[GGA-PBEsol] orthorhombic Mg3ZnSTeSe2 (#38): atomic volume = 25.8 Å3/atom
[HSE] tetragonal CaPbSeS (#99): atomic volume = 26.5 Å3/atom
[AM05] L12 Fe3Pt (#221): atomic volume = 12.4 Å3/atom; vs lab value: volume = 12.97 Å³/atom (diffraction)
[GGA-PBEsol] wurtzite-stannite Cu2CdGeS4 (Pmn21): atomic volume = 19.4 Å3/atom; vs lab value: volume = 19.85 Å³/atom (diffraction)
[r²SCAN] BaAg2SiS3Se (P21): atomic volume = 23.9 Å3/atom
[GGA-PBEsol] orthorhombic Mo3RuIrPt (#38), at 4 GPa: atomic volume = 14.4 Å3/atom
[LDA] rhombohedral tin disulfide (#166), at 2 GPa: atomic volume = 20.8 Å3/atom
[EAM (force field)] Fe2Co7Pd3 (Cm): atomic volume = 12.3 Å3/atom
[GGA-PBEsol] NaBeBi (P4/nmm): atomic volume = 22.5 Å3/atom
[r²SCAN+rVV10] tetragonal FePd2Ni5 (#139): atomic volume = 11.8 Å3/atom
[B1WC] rhombohedral scandium(III) telluride (#167): atomic volume = 29.3 Å3/atom; vs lab value: Sc2Te3 (Fddd): volume = 29.41 Å³/atom (298 K, diffraction)
[HSE06+D3(BJ)] monoclinic C22H14N2 (#14), at 2 GPa: atomic volume = 8.2 Å3/atom; vs lab value: C22H14N2 (P21/c) at ambient pressure: volume = 9.59 Å³/atom (293 K, diffraction)
[MACE-MPA-0 (machine-learned potential)] monoclinic Fe2Pd8Pt (#12): atomic volume = 14.9 Å3/atom
[MACE-MPA-0 (machine-learned potential)] Zr2PdAuGa4 (Amm2): atomic volume = 17.5 Å3/atom
[r²SCAN] monoclinic barium stannate (#11): atomic volume = 21.1 Å3/atom; vs lab value: BaSnO3 (Pm-3m): volume = 13.87 Å³/atom (diffraction)
[r²SCAN] perovskite ScVO3, +0.5% uniaxial strain along [010]: atomic volume = 10.2 Å3/atom
[CHGNet 0.3.0 (machine-learned potential)] rhombohedral bismuth ferrite (#160): atomic volume = 13.4 Å3/atom; vs lab value: BiFeO3 (R3c): volume = 12.47 Å³/atom (295 K, diffraction)
[r²SCAN] tetragonal CsRbK2Sr4Bi4 (#107), -1.6% biaxial strain in the (001) plane: atomic volume = 47.0 Å3/atom
[SevenNet-l3i5 (machine-learned potential)] TaTiC (R3m): atomic volume = 13.7 Å3/atom
[MACE-MPA-0 (machine-learned potential)] triclinic CoNi2Sb8 (#2): atomic volume = 22.9 Å3/atom
[PET-OMat-S (machine-learned potential)] orthorhombic TiRu3 (#44): atomic volume = 14.2 Å3/atom
[r²SCAN] β-silver gallium oxide: atomic volume = 13.7 Å3/atom; vs lab value: volume = 13.59 Å³/atom (293 K, diffraction)
[LDA+U] triclinic C20H14MnO10 (#2): atomic volume = 8.6 Å3/atom; vs lab value: volume = 9.92 Å³/atom (293 K, diffraction)
[HSE] trigonal Pb2NiF6 (#164): atomic volume = 13.4 Å3/atom